Within GFN1-xTB (tight binding), CuAu-ordered Ga0.5Al0.5As (space group P-4m2, no. 115) (+1% (001) biaxial strain) is found to have an atomic volume of 23.0 Å3/atom.
Within PET-OMAD-S (machine-learned potential), HfSiO4 (space group Cmmm, no. 65) (-2% (001) biaxial strain) is found to have an atomic volume of 9.8 Å3/atom. Experiment gives unstrained HfSiO4 (I41/amd) a volume of 10.73 Å³/atom (diffraction).
Within GGA-PBEsol, wurtzite InN (space group P63mc, no. 186) is found to have an atomic volume of 15.4 Å3/atom. As measured, it has a volume of 15.39 Å³/atom (diffraction).
Within r2SCAN+rVV10, Pt3TeSe5 (space group P3m1, no. 156) (remark: doubtful: it relaxed to a cell whose proportions differ from the given one's by over 8%) is found to have an atomic volume of 21.7 Å3/atom.